formula	symmetry	system	theory	remark	highest-frequency Γ mode without LO–TO splitting [cm-1]	expt.
B2 IrAl	-	-	PBE	without LO-TO splitting	279	-
TaSiC2	P3m1	-	PET-OMAD-S (machine-learned potential)	without LO-TO splitting	721	-
TaWMoP$_3$	P3m1	-	PBEsol	without LO-TO splitting	438	-
Nowotny–Juza lithium zinc phosphide	-	P = 6 GPa	PBEsol	without LO-TO splitting	422	LiZnP (F-43m) at ambient pressure: highest zone-centre phonon = 363 cm⁻¹ (Raman scattering)
TiMo3Al2C2	P3m1	-	SevenNet-l3i5 (machine-learned potential)	without LO-TO splitting	623	-
CsCl-type MgLa	-	+1% axial strain in the [001] direction	PET-OMat-S (machine-learned potential)	without LO-TO splitting	193	-
LiAlSi	F$\bar{4}$3m	+2% (110) biaxial strain	PBEsol	without LO-TO splitting	366	-
InB$_2$P$_2$As	P3m1	-	PBEsol	without LO-TO splitting	707	-